Computed values

PET-MAD-S 1.6 (machine-learned potential) gives ordered Al0.75Ga0.25P in P-43m a volume of 20.5 Å³ per atom. PET-OMAD-S (machine-learned potential) gives cadmium oxide in P4_2/mnm a volume of 16.8 Å³ per atom. In experiments on CdO (Fm-3m), the volume is 12.94 Å³/atom (diffraction). EAM (force field) gives the Ti-W compound TiW in P2_1/m ((001) biaxial strain, ε = +1%) a volume of 17.1 Å³ per atom. MACE-MPA-0 (machine-learned potential) gives the Lu-V compound LuV in R-3m (remark: not the ground state) a volume of 21.6 Å³ per atom. SevenNet-0 (machine-learned potential) predicts that ordered Cs0.5Li0.5TaO3 in P4/mmm has a volume of 13.3 Å³ per atom. MACE-MPA-0 (machine-learned potential) gives Hf3V2N5 in Immm a volume of 10.8 Å³ per atom. PBE+U predicts that Mg3Mn3B4O12 in R3 has a volume of 11.5 Å³ per atom. GFN1-xTB (tight binding) predicts that ordered Zr0.25Ti0.75O2 in P-4m2 ((110) biaxial strain, ε = -1.2%) has a volume of 10.8 Å³ per atom.